Computed values

CdGeLi2S2Te2 [Fmm2, orthorhombic] / PET-MAD-S 1.6 (machine-learned potential) / shear modulus (Hill average) 15.82 GPa / Young's modulus (Hill average) 41.09 GPa / Poisson's ratio (Hill average) 0.299 / longitudinal speed of sound in a polycrystal 3.633 km/s / transverse speed of sound in a polycrystal 1.947 km/s / elastic Debye temperature 219.2 K
Sb2Te3 [P21/m, monoclinic] / DFT-PBEsol / formation energy -0.08 eV/atom; vs experiment: Sb2Te3 (rhombohedral, R-3m): formation enthalpy = -56.5 kJ/mol (298 K)
BNi3Zr [Pm-3m, cubic] / GAM / density of states within about 0.2 eV of the Fermi level 0.937 states/eV per atom / shear modulus (Hill average) 65.19 GPa / Young's modulus (Hill average) 175.4 GPa / elastic constant C11 382.4 GPa / elastic constant C12 92.15 GPa / elastic constant C44 35.58 GPa
MoTa2W2 [C2/m, monoclinic] / MS-B86bl / density of states within about 0.2 eV of the Fermi level 0.485 states/eV per atom
MnGaSi [I4/mmm], +2% biaxial strain in the (001) plane / BLYP / density of states within about 0.2 eV of the Fermi level 0.604 states/eV per atom / energy relative to the unstrained cell 7.803 meV/atom / mean in-plane stress, positive in tension 4.336 GPa
NbMoSeTe3 [P3m1] / r2SCAN+rVV10 / lowest optical phonon at the zone centre (negative if imaginary) 21.85 cm⁻¹
InNiO2 [C2/m, monoclinic] / DFT-PBEsol / net magnetic moment 0.22 μB/atom
As4S5 [P21/m] / r2SCAN+D3(BJ) / volume 25.2 Å³/atom; vs experiment: volume = 25.17 Å³/atom (diffraction)
As2Hg [P-3m1, trigonal] / RPA@r2SCAN (remark: doubtful: it includes the strain energy of another functional's geometry) / formation energy 0.11 eV/atom
Mo2S3Se [Imm2] / optB88-vdW (remark: doubtful: it includes the strain energy of another functional's geometry) / formation energy -0.81 eV/atom
SiGeC3 [Cm] / DFT-HSE06 (remark: doubtful: the cell and its end members may not have kept one structure) / energy of mixing from Si2C3 and Ge2C3 in the C2/m structure 5.513 meV/atom
AuC2GeHf4 [P-6m2, hexagonal] / PET-OMAD-S (machine-learned potential) / lowest optical phonon at the zone centre (negative if imaginary) 46.27 cm⁻¹